First-principles data

At the r2SCAN+D4 level, a free-standing 2D crystal of BiSbTe3 (Cm, #8) (thickness 1 layer) shows a theoretical lowest direct band-gap energy E_dir of 1.234 eV. According to GGA-PBEsol, the (010) face of beta-NaFeO2-type MgSiN2 (16.2 Å thick) has a theoretical lowest direct band-gap energy E_dir of 3.277 eV. In the lab, MgSiN2 (Pna21) shows a smallest direct gap of 6.35 eV (film, optical transmittance). At the GGA-PBE level, the (110) surface of orthorhombic tridymite (SiO2) (C2221) (4.4 Å film) shows a theoretical lowest direct band-gap energy E_dir of 5.520 eV. Experimentally, bulk SiO2 (P42/mnm) has an optical gap of 8.75 eV (single crystal, 290 K, optical absorption threshold). At the GGA-PBEsol level, the (11-20) face of SnSi3 (P3m1, #156) (H-capped slab of thickness 8.0 Å) shows a theoretical lowest direct band-gap energy E_dir of 1.860 eV. According to r²SCAN, the (001) surface of Mg3Zn2O5 (Immm) (15.1 Å film) has a theoretical lowest direct band-gap energy E_dir of 1.880 eV. At the HSE06@PBE level, BiNbC2 (R3m, #160) shows a theoretical lowest direct band-gap energy E_dir of 1.476 eV. According to PBE+D3, the (010) face of InAlO3 (Cc, #9) (12.3 Å thick) has a theoretical lowest direct band-gap energy E_dir of 2.056 eV. At the HSE03 level, ZrTiO4 (Pmn21, #31) shows a theoretical lowest direct band-gap energy E_dir of 4.804 eV. In the lab, ZrTiO4 (alloy, Pbcn) shows a band gap of 3.65 eV (diffuse reflectance at room temperature).